Simulation summary

[r²SCAN+rVV10] Al2Co in P4/mmm: volume = 15 Å³ per atom
[HSE06] rhombohedral SnCdAsSb in R3m, No. 160: volume = 32 Å³ per atom
[SevenNet-0 (machine-learned potential)] orthorhombic Zn₂Pd₃CdMg₂ in Immm, No. 71: volume = 16 Å³ per atom
[PET-OMat-S (machine-learned potential)] tetragonal Hg₂AgBS₄ in I4̄, No. 82: volume = 21 Å³ per atom
[HSE06+D3(BJ)] cinnabar-type HgSe, biaxial ε_∥ = -1.5%, (112̄0) plane: volume = 24 Å³ per atom [lab value: unstrained HgSe (F-43m): volume 27.98 Å³/atom (diffraction)]
[r²SCAN0] rhombohedral Al₂NP in R3m, No. 160: volume = 15 Å³ per atom
[vdW-DF-C09] PS in C2/c: volume = 21 Å³ per atom [lab value: volume 23.57 Å³/atom (diffraction)]
[r²SCAN] Ta8ZrNb3 in C2/m: volume = 18 Å³ per atom
[AM05] C2Si3 in Cm: volume = 12 Å³ per atom
[r²SCAN] tetragonal Ga₂NbTa₂ in P4/mbm, No. 127: volume = 17 Å³ per atom
[HSE06+D3] rhombohedral C₅N₄ in R3c, No. 161: volume = 15 Å³ per atom
[vdW-DF2] KSnSb in R3m: volume = 41 Å³ per atom [lab value: KSnSb (P63mc): volume 35.89 Å³/atom (diffraction)]
[OFR2] orthorhombic RuFeB₂ in Imm2, No. 44: volume = 9 Å³ per atom
[r²SCAN] trigonal Ga₃NAs₂ in P3m1, No. 156, biaxial ε_∥ = -1.2%, (101̄0) plane: volume = 19 Å³ per atom
[rVV10] Sb4Se3 in Pnma, at 0.5 GPa: volume = 32 Å³ per atom
[rev-vdW-DF2] monoclinic BiN in C2/m, No. 12: volume = 35 Å³ per atom
[r²SCAN+D3(BJ)-ATM] triclinic Zn₂Ge₂P₂SbAs in P1, No. 1, biaxial ε_∥ = +2.4%, (001) plane: volume = 23 Å³ per atom
[CAM-B3LYP] InGa2AlSb4 in P-42m, +1% biaxial strain in the (001) plane: volume = 31 Å³ per atom
[PBEsol] orthorhombic Pd₂B in Pnnm, No. 58, [001] axis strained uniaxially by +1%: volume = 12 Å³ per atom [lab value: unstrained Pd2B (Pnnm): volume 12.47 Å³/atom (diffraction)]
[mBEEF] tetragonal Hf₄CB₃ in P4/mmm, No. 123: volume = 13 Å³ per atom
[PET-MAD-S 1.6 (machine-learned potential)] SnGe in P63mc: volume = 29 Å³ per atom
[PBEsol] tetragonal Al₂GaN₃ in P4/nmm, No. 129, biaxial ε_∥ = +2.4%, (110) plane: volume = 9 Å³ per atom
[MACE-MPA-0 (machine-learned potential)] monoclinic Nb₃CuO₈ in C2/c, No. 15: volume = 12 Å³ per atom [lab value: Nb3CuO8 (P21/c): volume 11.67 Å³/atom (diffraction)]
[vdW-DF2] Ba5P4 in Cmce, +3% biaxial strain in the (001) plane: volume = 37 Å³ per atom [lab value: unstrained Ba5P4 (Pnma): volume 32.10 Å³/atom (diffraction)]